Simulation summary

According to r²SCAN, a (0 0 1)-oriented monoclinic CuAg surface in C2/m (4.3 Å film) has a computed VBM–CBM gap of 0.0 eV. At the PBE+SOC level, a (1 1 0)-oriented tetragonal Cs2BrI surface in P4/mmm (12.4 Å film) shows a computed VBM–CBM gap of 3.4 eV. At the r²SCAN level, rhombohedral CsGeCl3 in R3m shows a computed VBM–CBM gap of 1.6 eV. At the r2SCAN+D3(BJ) level, a (0 0 1)-oriented β-Ag2Te surface (3.9 Å film) (remark: doubtful: so small a gap may close between the k-points) shows a computed VBM–CBM gap of 0.1 eV. Measurements on bulk Ag2Te (P21/c) find a band gap of 0.01 eV (absorption derived from THz-to-UV reflectivity). At the PBE level, a (1 0 0)-oriented orthorhombic ZnHg2TeS2 surface in Imm2 (4.3 Å film) shows a computed VBM–CBM gap of 1.6 eV. According to PBE0@PBE, a two-dimensional crystal of hexagonal InS in P63/mmc (1 layer) has a computed VBM–CBM gap of 3.3 eV. When bulk InS (Pnnm) is measured, the band gap is 1.9 eV (single crystal, 300 K, optical measurements). According to TPSS, Sr5SbP2O12 in P2/m has a computed VBM–CBM gap of 0.0 eV. According to HSE06@PBE, the (010) surface of monoclinic ZrO2 in P21/c (13.1 Å film) has a computed VBM–CBM gap of 3.5 eV. Experimentally, bulk ZrO2 (P21/c) has a band gap of 5.5 eV.